{"compound": "Ti2WAl", "space_group": "Fm-3m", "method": "r²SCAN", "average electron speed at the Fermi level [10⁵ m/s]": 3.327}
{"compound": "SrSnH6", "space_group": "R-3", "method": "HSE06+BSE", "optical reflectance for 589 nm light [%]": 18.64, "589 nm refractive index": 2.519}
{"compound": "NpOSe", "space_group": "P4/nmm", "system": "(100) surface, 9.5 Å film", "method": "r²SCAN", "maximum local spin moment [μ_B]": 3.282}
{"compound": "PdRh₂Si₂", "space_group": "P4/mbm, #127", "method": "r²SCAN", "cell length a [angstrom]": 6.925, "lattice constant c [angstrom]": 2.784, "density [g/cm³]": 9.164, "mean NN distance [angstrom]": 2.475, "minimum interatomic distance [angstrom]": 2.436}
{"compound": "Al₃Pt₂Ir", "space_group": "I4/mmm, #139", "system": "neutral iridium antisite on the platinum site (next to 8 Al and 4 Ir), 24-atom supercell, elemental reference states", "method": "HSE", "remark": "doubtful: it includes the strain energy of another functional's geometry", "defect formation energy [eV]": 0.05}
{"compound": "SnPb₃S₄", "space_group": "R3̄m, #166", "system": "(101̄0) face, slab thickness = 4.8 Å", "method": "r²SCAN", "ionization potential [eV]": 4.98}
{"compound": "Fe₂La₂GeSi", "space_group": "P4mm, #99", "system": "neutral iron-site vacancy, simulation box of 24 atoms", "method": "HSE", "DOS near EF (about ±0.4 eV) [states/eV per atom]": 0.585}
{"compound": "Zr2GaN", "space_group": "R-3m", "method": "WC", "DOS near EF (about ±0.4 eV) [states/eV per atom]": 0.374}
{"compound": "RbSiH3", "space_group": "P21/m", "system": "neutral Rb interstitial, 30-atom cell, from the pure elements", "method": "HSE", "remark": "doubtful: it includes the strain energy of another functional's geometry", "defect formation energy [eV]": 2.06}
{"compound": "Hg₄CdS₂Se₃", "space_group": "Imm2, #44", "system": "(010) face, slab thickness = 8.5 Å", "method": "r²SCAN", "ionization potential [eV]": 5.70}
{"compound": "Zn₂HgO₃", "space_group": "Fdd2, #43", "system": "(010) face, slab thickness = 10.2 Å", "method": "r²SCAN+SOC", "remark": "doubtful: it includes the strain energy of another functional's geometry", "specific surface energy [J m-2]": 0.65}
{"compound": "Ga₂CuInO₄", "space_group": "P6̄m2, #187", "method": "GGA-PBEsol", "V/N [Å³/atom]": 11.8}
{"compound": "Cs2In2As2O", "space_group": "C2/m", "system": "(010) surface, 10.8 Å film", "method": "r²SCAN+rVV10+SOC", "electron affinity (EA) [eV]": 2.80}
{"compound": "BaScAgS2Se", "space_group": "Cmcm", "method": "MACE-MPA-0 (machine-learned potential)", "remark": "without LO-TO splitting", "highest optical phonon frequency at Γ [cm^-1]": 297}
{"compound": "Mg₂BaP₂O₈", "space_group": "P3̄, #147", "method": "r²SCAN", "enthalpy of formation [eV atom⁻¹]": -2.94}
{"compound": "Fe₂Ge₈As₃P₅", "space_group": "P1, #1", "method": "HLE16", "median of the energy distribution of optical transitions [eV]": 2.981}
{"compound": "Tl₂HSBr", "space_group": "P2₁/m, #11", "method": "HSE", "computed smallest direct gap [eV]": 2.597}
{"compound": "Ni₅Pu", "space_group": "P6/mmm, #191", "system": "gold atom occupying a nickel lattice site (6-fold site), on 1 of 30 sublattice sites", "method": "r²SCAN", "DOS near EF (about ±0.4 eV) [states/eV per atom]": 1.232, "spin polarisation of the electronic states near the Fermi level [%]": 5.69, "net magnetic moment of the simulation cell (spin only) [μ_B]": 36.95, "maximum local spin moment [μ_B]": 4.420}
{"compound": "Al₂Ge₂O₇", "space_group": "C2/c, #15", "method": "MACE-MPA-0 (machine-learned potential)", "V/N [Å³/atom]": 11.9, "lab value": "volume 11.39 Å³/atom (diffraction)"}
{"compound": "Au₇InGe₂", "space_group": "I4/mmm, #139", "system": "nickel atom occupying a gold lattice site (4-fold site), 14.3% Ni doping", "method": "BLYP", "DOS near EF (about ±0.4 eV) [states/eV per atom]": 0.465}
{"compound": "Al₂RhRu₂Ta", "space_group": "P4mm, #99", "system": "neutral aluminum-site vacancy (next to 5 Al, 4 Rh, 4 Ru and 1 Ta), simulation box of 48 atoms", "method": "r²SCAN", "average displacement of first-nearest-neighbor atoms away from the defect site [angstrom]": -0.029, "largest host-atom relaxation distance [angstrom]": 0.111}
{"compound": "In6Ga2Te6SeS", "space_group": "P1", "method": "r²SCAN", "remark": "doubtful: it includes the strain energy of another functional's geometry", "E_mix (ref. In₃GaTe₃Se and In₃GaTe₃S, both Cm) [meV per atom]": 0.309}
{"compound": "BiAcKCsTe₄", "space_group": "P2/m, #10", "method": "GGA-PBEsol", "polycrystalline transverse sound velocity [km/s]": 1.510, "elastic-constant Debye temperature TD [K]": 145.5}
{"compound": "ScLuLa₂O₆", "space_group": "P3m1, #156", "system": "(112̄0) face, slab thickness = 7.4 Å", "method": "r²SCAN", "specific surface energy [J m-2]": 0.94}